Computed values

| Crystal | Symmetry | System | experiment | Theory | Remark | Result |
|---|---|---|---|---|---|---|
| Ni4GeSi3 | No. 36 | on the lattice of Pt4GeSi3 | - | r2SCAN | - | density of states N(E) averaged over approximately E_F ± 0.4 eV 0.373 states/eV per atom |
| B2 cobalt aluminide | No. 221 | - | - | EAM (force field) | without LO-TO splitting | ω_max(Γ) 373 cm⁻¹ |
| K3GaSe3 | No. 14 | -4.5% biaxial strain in the (010) plane | - | MACE-MPA-0+D3(BJ) (machine-learned potential) | - | ΔE vs. the undeformed cell 19.65 meV/atom; direction-averaged in-plane stress σ_ip (positive for tension) -2.280 GPa |
| Zr2WHfSi4 | Pm | - | - | PET-OMat-S (machine-learned potential) | - | formation energy from the elements -0.64 eV/atom |
| Ru3Rh | No. 187 | - | - | PBE | - | lowest optical phonon frequency at Γ (imaginary shown as negative) 122.8 cm⁻¹ |
| BaSrZr2O6 | No. 123 | - | - | PBEsol | - | energy difference ΔE with respect to the I-42m phase 16.49 meV/atom |
| copper aluminum ditelluride | No. 156 | -2% biaxial strain in the (0001) plane | - | PBEsol | - | lowest optical phonon frequency at Γ (imaginary shown as negative) 34.02 cm⁻¹ |
| SnGe2Si3N8 | No. 6 | -2% uniaxial strain along [001] | - | PBE | - | cell length a 7.937 angstrom; unit cell dimension b 3.073 angstrom; c lattice constant 7.908 angstrom; mass density 4.509 g/cm^3; mean nearest-neighbor separation 1.781 angstrom; distance from germanium to the closest atom in its first coordination shell 1.820 angstrom |
| CaCd2As2 | No. 164 | +3% biaxial strain in the (0001) plane | - | WC | without LO-TO splitting | ω_max(Γ) 183 cm⁻¹ |
| niobium dioxide | No. 74 | - | - | r2SCAN | - | density of states N(E) averaged over approximately E_F ± 0.4 eV 0.222 states/eV per atom |
| Ge2HfSiO6 | No. 107 | at 6 GPa | - | r2SCAN | - | harmonic mean of the directional hole effective masses 0.622 mₑ |
| wurtzite aluminum nitride | - | at 3 GPa | AlN (P63mc) at ambient pressure: band gap = 6.02 eV (298 K, direct) | HSE06 | - | theoretical minimum direct band gap 5.533 eV |
| NaLiNb2Se6 | No. 155 | at 6 GPa | - | MACE-MPA-0 (machine-learned potential) | - | V/N 21.8 A^3/atom |
| RhCo | No. 187 | -2% biaxial strain in the (0001) plane | - | LDA | doubtful | V/N 11.5 A^3/atom |
| cubic yttrium oxide | - | -1.5% biaxial strain in the (001) plane, other dimensions held | - | PBE | - | ΔE vs. the undeformed cell 7.094 meV/atom; direction-averaged in-plane stress σ_ip (positive for tension) -4.965 GPa |
| HfWO5 | No. 107 | at 20 GPa | - | r2SCAN+rVV10 | - | theoretical bandgap 1.91 eV |
| HfTiO4 | Pc | -0.8% biaxial strain in the (001) plane | - | PBEsol | - | V/N 10.6 A^3/atom |
| Sn4GeSi7 | No. 8 | +2% uniaxial strain along [010] | - | r2SCAN | - | V/N 25.2 A^3/atom |
| NaMn3F7 | Imma | - | - | PBE+U | - | cell length a 7.467 angstrom; unit cell dimension b 10.82 angstrom; c lattice constant 7.588 angstrom |
| Sb2Se2Te | No. 166 | - | - | LDA | - | lowest optical phonon frequency at Γ (imaginary shown as negative) 59.89 cm⁻¹ |
| orthorhombic barium titanate | - | -1.6% biaxial strain in the (001) plane | unstrained BaTiO3 (Amm2): highest zone-centre phonon = 532 cm⁻¹ (Raman scattering) | PBEsol | without LO-TO splitting | ω_max(Γ) 531 cm⁻¹ |
| Sr2MnO3F | No. 129 | - | - | PBE+U | - | V/N 14.4 A^3/atom |
| TiNiZn2 | No. 123 | - | - | PBE | doubtful: it includes the strain energy of another functional's geometry | formation energy from the elements -0.17 eV/atom |
| CdHgS2 | No. 156 | +2% uniaxial strain along [11-20], other dimensions held | - | PET-OMat-S (machine-learned potential) | - | ΔE vs. the undeformed cell 2.480 meV/atom; tension-positive uniaxial stress 1.468 GPa |
| Cr3Mn7Al16 | No. 160 | - | - | PBE | - | theoretical band gap on the k-point mesh, which may exceed the true gap (0 if below 0.1 eV) 0.00 eV |
| Sn2CO6 | No. 21 | - | - | PBE | doubtful: it includes the strain energy of another functional's geometry | formation energy from the elements -0.95 eV/atom |
| Cd2YCP | P4mm | - | - | PET-OMAD-S (machine-learned potential) | - | G_VRH 24.14 GPa; Young's modulus E in the Hill approximation 64.27 GPa; C11 171.1 GPa; C12 65.97 GPa; C13 69.20 GPa; C33 50.07 GPa |
| gamma-triphosphorus pentanitride | - | - | - | LDA | - | d_max from N to its first coordination shell 1.740 angstrom |
| HfSSe | C2/m | +1.2% shear strain between [010] and [100] | - | optB86b-vdW | doubtful | electron effective mass 0.42 mₑ |
| Zr6CN3 | No. 146 | -3% biaxial strain in the (0001) plane | - | PET-MAD-S 1.6 (machine-learned potential) | - | V/N 14.1 A^3/atom |
| MgVAsO6 | No. 8 | - | - | HSE06 | - | theoretical minimum direct band gap 3.896 eV |
| 1T-nickel ditelluride | No. 164 | +0.75% biaxial strain in the (10-10) plane | - | PBE+D3(BJ) | - | density of states N(E) averaged over approximately E_F ± 0.2 eV 0.541 states/eV per atom; average v_F 6.093 10⁵ m/s; ΔE vs. the undeformed cell 0.815 meV/atom; direction-averaged in-plane stress σ_ip (positive for tension) 0.865 GPa |